Calculated properties

| compound | symmetry | system | method | remark | magnetic moment [μ_B/atom] | lab value |
|---|---|---|---|---|---|---|
| Ag2Cr2SnS6 | C2/m | (010) surface, 10.7 Å film | DFT-PBEsol | - | 0.5 | - |
| (100) intermetallic WCo2Ni surface | I-4m2 | 7.1 Å film | optPBE-vdW | - | 0.4 | - |
| (110) intermetallic V4Ru3Co surface | P4/mmm | 4.2 Å film | DFT-PBEsol | - | 0.0 | - |
| titanium vanadium oxide TiVO4 | - | (010) surface slab, about 8 Å thick ({100} on the underlying tetragonal axes) | DFT-PBEsol | - | 0.1 | - |
| cesium calcium manganese chloride CsCaMnCl6 | C2 | (100) surface, 13.8 Å film | N12 | - | 0.4 | - |
| intermetallic Fe3PtAl4 | P4/mmm | - | BEEF-vdW | - | 0.1 | - |
| lithium chromium selenide LiCrSe2 | R-3m | (11-20) surface, 11.0 Å film | DFT (r2SCAN) | - | 0.8 | - |
| EuPdGe3 | I4mm | (100) surface, 4.4 Å film | HISS | - | 1.5 | - |
| dysprosium silver telluride DyAgTe2 | P-42_1m | - | PBEsol+SOC | - | 1.2 | - |
| B2 GdAl | Pm-3m | (110) surface, 5.1 Å film | hybrid DFT (HSE06) | - | 3.8 | - |
| LaFeSi2 | Cmcm | (001) surface, 8.0 Å film | DFT (r2SCAN) | - | 0.5 | - |
| Co2Al3 | R-3m | (10-11) surface, 9.4 Å film | r2SCAN+rVV10 | - | 0.5 | - |
| (010) cotunnite-type manganous fluoride surface | - | 10.5 Å film | hybrid DFT (HSE06) | not the ground state | 1.7 | - |
| VSn2 | P6222 | (0001) surface, 9.7 Å film | DFT-PBEsol | doubtful | 0.2 | - |
| TbAgTe2 | P-421m | - | HSEsol | not the ground state | 1.5 | - |
| LiO6RuScTi | P2_1 | - | DFT (r2SCAN) | - | 0.2 | - |
| (010) intermetallic CrPt5 surface | Cmmm | 5.8 Å film | DFT-PBEsol | - | 0.4 | - |
| Co4CuFePd3Pt3 | Pm | - | HISS | doubtful: the cell isn't fully relaxed | 1.2 | - |
| (100) intermetallic MnAu2Ag6 surface | C2/m | 11.7 Å film | DFT-PBEsol | - | 0.5 | - |
| (11-20) intermetallic RhCo3Ni2 surface | P3m1 | 7.6 Å film | vdW-DF-C09 | - | 1.2 | - |
| intermetallic Co4Pd3Pt2Ni4 | Cm | - | DFT (r2SCAN) | - | 1.0 | - |
| (110) intermetallic ScCo surface | Pm-3m | 8.7 Å film | DFT (r2SCAN) | doubtful | 0.3 | - |
| europium rhodium germanide EuRh2Ge2 | I4/mmm | (100) surface, 8.2 Å film | hybrid DFT (HSE06) | - | 1.4 | - |
| cesium potassium nickel chloride CsKNiCl5 | Imm2 | - | r2SCAN+rVV10 | - | 0.1 | - |
| MnFeNiGa | F-43m | - | DFT (LDA) | - | 1.0 | saturation moment per atom = 0.8625 μB (5 K, SQUID magnetometry) |
| EuI2 | P21/c | (001) surface, 7.7 Å film | HISS | - | 2.3 | - |
| NaNiO2 | P21/c | (010) surface, 9.0 Å film | DFT (r2SCAN) | - | 0.2 | - |
| manganese zirconium tungsten oxide Mn2ZrWO8 | Cmmm | (010) surface, 10.5 Å film | hybrid DFT (HSE06) | not the ground state | 0.7 | - |
| GdP | Fm-3m | - | DFT (r2SCAN) | - | 3.5 | - |
| (110) Cl4F2Rb2V surface | C2/m | 11.2 Å film | DFT (r2SCAN) | - | 0.1 | - |
| intermetallic Mn2IrAl | F-43m | - | DFT-PBEsol | doubtful | 0.5 | - |
| (100) CuGe2O7Sr2 surface | P-42_1m | 4.1 Å film | DFT-PBEsol | - | 0.1 | - |